DFT results

| Crystal | Symmetry | Case | Functional | Volume per atom [Å³ per atom] | measured |
|---|---|---|---|---|---|
| cubic CoFe$_6$Si$_6$Zr$_4$ | Im$\bar{3}$m, cubic | - | GGA-PBE | 13.8 | - |
| InGa7P5As3 | Cm | - | PET-OMAD-S (machine-learned potential) | 21.7 | - |
| trigonal Al$_2$C$_4$TaTi$_5$ | P3m1, trigonal | - | r²SCAN | 12.8 | - |
| tetragonal O$_6$SnSr$_2$Ta | P4/mmm, tetragonal | - | GGA-PBEsol | 13.6 | - |
| alpha-tungstic oxide | P4/ncc, tetragonal | - | GGA-PBE | 14.2 | volume = 13.74 Å³/atom (diffraction) |
| cubic GeSn | F$\bar{4}$3m, cubic | - | GFN1-xTB (tight binding) | 28.3 | - |
| orthorhombic As$_2$Ga$_2$InP | Imm2, orthorhombic | (001) biaxial strain, ε = -2% | DFT-LDA | 22.7 | - |
| Mn4Te3Se | R-3m | +0.75% uniaxial strain along [0001] | GGA-PBEsol | 21.7 | - |